{"formula": "sulphur dioxide (SO2)", "sg": "Aea2", "case": "external pressure of 6 GPa", "xc": "PBEsol+D3(BJ)", "calculated Eg [eV]": 1.97}
{"formula": "Ni4Ti3Ge2Si2", "sg": "Immm", "case": "(001) plane strained biaxially by -2%", "xc": "SevenNet-0 (machine-learned potential)", "elastic strain energy [meV/atom]": 8.898, "mean in-plane stress σ∥ (positive = tensile) [GPa]": -5.411}
{"formula": "R-niobium(V) oxide", "sg": "C2/m", "case": "(100) plane strained biaxially by +0.75%", "xc": "PET-MAD-S 1.6 (machine-learned potential)", "volume [Å³/atom]": 14.1, "measured": "unstrained Nb2O5 (C2/m): volume 14.64 Å³/atom (diffraction)"}
{"formula": "Co3Pt3NiSn", "sg": "Amm2", "xc": "DFT (r2SCAN)", "spin polarization P close to the Fermi level [%]": -62.36, "maximum site-projected spin moment [Bohr magnetons]": 1.977}
{"formula": "MgRbCsI4", "sg": "Cmmm", "xc": "DFT (r2SCAN)", "total energy with respect to the I4mm-ordered phase [meV/atom]": -0.090}
{"formula": "Sn2H2Cl4", "sg": "P21/c", "case": "under biaxial strain of +2% in the (001) plane, other dimensions fixed", "xc": "rVV10", "calculated Eg [eV]": 2.83}
{"formula": "Sn3SiO8", "sg": "I-42m", "xc": "vdW-DF", "calculated Eg [eV]": 0.32}
{"formula": "AuSe2Br6", "sg": "P-1", "case": "external pressure of 3 GPa", "xc": "r2SCAN+D3(BJ)", "relative volume change [%]": -13.30}
{"formula": "PdIrSi", "sg": "P4/nmm", "xc": "DFT (r2SCAN)", "volume [Å³/atom]": 14.2}
{"formula": "In8N7Sb", "sg": "P-4m2", "xc": "DFT (r2SCAN)", "volume [Å³/atom]": 17.4}
{"formula": "Ta3CrW2C3", "sg": "P3m1", "case": "on the lattice of Ta3NbW2C3", "xc": "DFT (r2SCAN)", "elastic stiffness coefficient c33 [GPa]": 386.6, "elastic stiffness coefficient c44 [GPa]": 103.6, "ν (Hill average)": 0.255, "isotropic aggregate VP [km s⁻¹]": 5.304, "polycrystalline shear wave velocity [km s⁻¹]": 3.040, "θD from elastic constants [K]": 423.7}
{"formula": "ScNaSe2", "sg": "P3m1", "case": "keeping the CuScSe2 lattice", "xc": "PET-OMat-S (machine-learned potential)", "elastic stiffness coefficient c11 [GPa]": 118.5, "elastic stiffness coefficient c12 [GPa]": 71.67, "elastic stiffness coefficient c13 [GPa]": 87.90, "elastic stiffness coefficient c33 [GPa]": 127.2, "elastic stiffness coefficient c44 [GPa]": -45.32}
{"formula": "AlMg2Si2", "sg": "Immm", "case": "ε_[010] = -0.8%, uniaxial", "xc": "N12-SX", "calculated Eg [eV]": 0.00}
{"formula": "copper(I) nitride (Cu3N)", "sg": "Pm-3m", "case": "(110) plane strained biaxially by +0.8%", "xc": "PET-OMAD-S+D3(BJ) (machine-learned potential)", "elastic strain energy [meV/atom]": 0.918, "mean in-plane stress σ∥ (positive = tensile) [GPa]": 1.396}
{"formula": "Ga2S2Te", "sg": "Immm", "xc": "TM", "volume [Å³/atom]": 22.2}
{"formula": "NiYO2", "sg": "P4/mmm", "case": "keeping the LaNiO2 lattice", "xc": "DFT-PBEsol", "compression modulus [GPa]": 107}